Computed values

With r2SCAN meta-GGA, we obtain for NbMoN2 (R-3m) a V/N of 10.4 A^3/atom.
With DFT-LDA, we obtain for β-HgS (F-43m) a V/N of 24.8 A^3/atom. In experiments on HgS (F-43m), the volume is 25.05 Å³/atom (diffraction).
With r2SCAN meta-GGA, we obtain for K2AuSbCl6 (Fm-3m) a V/N of 29.5 A^3/atom.
Calculations on Fe2Co3Ag3 (P4mm) (+2.4% uniaxial strain along [100]) with DFT (PBE) yield a V/N of 14.0 A^3/atom.